First-principles data

According to HSE06, Ta4Ru2NiAl9 [P4mm] (-4.5% biaxial strain in the (001) plane) has a calculated VBM–CBM gap of 0.0 eV.

At the B1WC level, N [Cmcm] (at 3 GPa) shows a calculated VBM–CBM gap of 8.4 eV. Measurements on N2 (Pa-3) find an optical gap of 8.5 eV (film, 6 K, VUV absorption).

At the r²SCAN level, AgAlGeS4 [I-4] shows a calculated VBM–CBM gap of 2.6 eV.

According to PBE0, PbHg3SSe3 [P3m1] (ε_biax = -3% in the (0001) plane) (remark: doubtful) has a calculated VBM–CBM gap of 1.3 eV.

At the HSE06+D3 level, Si2H4O2SSe [Pc] shows a calculated VBM–CBM gap of 4.3 eV.

At the GGA-PBEsol level, CuPd4Se [C2/m] shows a calculated VBM–CBM gap of 0.0 eV.

At the HSEsol level, TaBAsO [P4/nmm] shows a calculated VBM–CBM gap of 0.0 eV.

At the evGW0@r²SCAN level, ordered GaTe0.5S0.5 [R3m] ([1-100] axis strained uniaxially by -3%) shows a calculated VBM–CBM gap of 1.6 eV.